[vdW-DF-cx] In5N2As3 (space group Imm2): density of states within about 0.2 eV of the Fermi level = 0.050 states/eV per atom
[PBEsol] Co5Ag3 (space group Pmm2): density = 9.962 g/cm³, mean distance to the nearest neighbour = 2.489 Å, lattice constant a = 2.617 Å, lattice constant b = 8.491 Å, lattice constant c = 4.638 Å, mean distance from the Ag site to its 12 nearest neighbours = 2.663 Å
[r2SCAN+D4] demicheleite-(I) (bismuth sulfide iodide): calculated band gap = 2.12 eV [experiment: band gap = 1.63 eV (band-edge photoluminescence peak at room temperature)]
[HSE06+D3] C16H12N8Se2 (space group P-1), at 1.5 GPa: calculated band gap = 2.79 eV
[r2SCAN+rVV10] VMo2Se2Te4 (space group P3m1), (0001) biaxial strain, ε = -1%: strain normal to the (0001) plane = 0.445 %
[HSE06] Lu4Si3GeO14 (space group R-3m): calculated band gap = 6.35 eV
[SG4] In6Ti6P2N (space group C2/m) (remark: doubtful: it includes the strain energy of another functional's geometry): energy of formation = -0.69 eV per atom
[HISS] ScTa5 (space group C2/m): volume = 19.1 Å³ per atom
[PET-OMat-S (machine-learned potential)] Cu3MoSe4 (space group P-43m): bulk modulus = 32 GPa
[HSE06] Al4SiC4 (space group P63mc), -3% biaxial strain in the (0001) plane, other dimensions held: calculated band gap = 1.89 eV [experiment: unstrained Al4SiC4 (hexagonal wurtzite-type Al4SiC4, P63mc): band gap = 2.5 eV (phase modulated spectroscopic ellipsometry)]
[LAK] NiPtSi2 (space group Pm), (001) biaxial strain, ε = +1.6%: density of states within about 0.4 eV of the Fermi level = 0.260 states/eV per atom
[PBEsol] Ba2PtNi3 (space group R-3m), -1% uniaxial strain along [0001]: volume = 17.9 Å³ per atom
[HSE03] SnAuAs (space group C2) (remark: doubtful: the gap is so narrow that the bands may be crossed or inverted): calculated smallest direct gap = 0.751 eV
[r²SCAN] NiSr2O2Cl2 (space group I4/mmm), opposite spins on successive (101) layers (remark: doubtful: it includes the strain energy of another functional's geometry): energy relative to the ferromagnetic start = -22.33 meV per Ni atom
[r²SCAN] CdGa4Bi4Se (space group R3m): lattice constant a = 4.474 Å, lattice constant c = 54.47 Å, density = 6.891 g/cm³, mean distance to the nearest neighbour = 2.685 Å, shortest distance from Se to its first shell of neighbours = 2.464 Å, longest distance from Se to its first shell of neighbours = 2.741 Å
[optB88-vdW] MgCd3S3Se (space group Pmmm), +1.5% biaxial strain in the (100) plane: volume = 21.3 Å³ per atom
[MGGAC] SnCdK2I6 (space group R3): calculated band gap = 1.89 eV
[HSE06] SnTi2Ca2O8 (space group C2/m), uniaxial strain ∥ [001]: -1.5% (remark: doubtful): mean electron mass = 2.00 electron masses
[PBEsol] In2Zn2Au2Sc3 (space group Cm) (remark: without LO-TO splitting): top optical phonon = 229 cm⁻¹
[r²SCAN] Sc3LaO6 (space group Imm2): mean electron mass = 2.10 electron masses
[MACE-MPA-0 (machine-learned potential)] Cs2Ge2Se5 (space group P21/c): volume = 39.9 Å³ per atom
[HSE06] TiHfMg2N4 (space group P-1), P-1 ordering: energy of formation = -1.54 eV per atom
[MACE-MPA-0 (machine-learned potential)] Hf3Fe4In (space group R-3m): shear modulus (Hill average) = 76.18 GPa, Young's modulus (Hill average) = 193.1 GPa, elastic constant C11 = 243.9 GPa, elastic constant C12 = 91.11 GPa, elastic constant C13 = 84.74 GPa, elastic constant C33 = 237.4 GPa
[PET-MAD-S 1.6 (machine-learned potential)] InNi2 (space group Pnma), uniaxial strain ∥ [001]: +0.5%: volume = 13.5 Å³ per atom [experiment: unstrained InNi2 (P63/mmc): volume = 13.56 Å³/atom (diffraction)]
[PBEsol] Na2SO4 (space group Cmcm): energy of formation = -1.91 eV per atom [experiment: formation enthalpy = -330.9 kcal/mol (III, 298 K)]
[PBEsol+SOC] Ga5Tb3O12 (space group Ia-3d): net moment = 0.89 μB per atom
[SevenNet-l3i5 (machine-learned potential)] BaCuO2 (barium cuprate) (space group Cmmm): lowest optical phonon at the zone centre (negative if imaginary) = 63.71 cm⁻¹
[r²SCAN] AlNiPt2Co2 (space group C2/m), uniaxial strain ∥ [001]: -1.5% (remark: doubtful: the cells may be in different spin or electronic states, so their differences needn't come from the stated change): net moment = 0.71 μB per atom
[r²SCAN] NiPtGe2 (space group Pm), (100) biaxial strain, ε = -2.4%: longest distance from Ge to its first shell of neighbours = 2.913 Å, strain normal to the (100) plane = 2.831 %
[EAM (force field)] AlCu2Au (space group P21/m): lowest optical phonon at the zone centre (negative if imaginary) = 66.06 cm⁻¹
[PBEsol] Ruddlesden-Popper distrontium titanate (space group I4/mmm), uniaxial strain ∥ [110]: +4.5%: lowest optical phonon at the zone centre (negative if imaginary) = -68.62 cm⁻¹, mean electronic relative permittivity = 5.041, long-wavelength refractive index (mean over directions) = 2.245 [experiment: unstrained Sr2TiO4 (I4/mmm): electronic permittivity = 4.5 (powder, infrared reflectivity fit)]
[HSE03] PbBeN2 (space group I-42d): volume = 11.7 Å³ per atom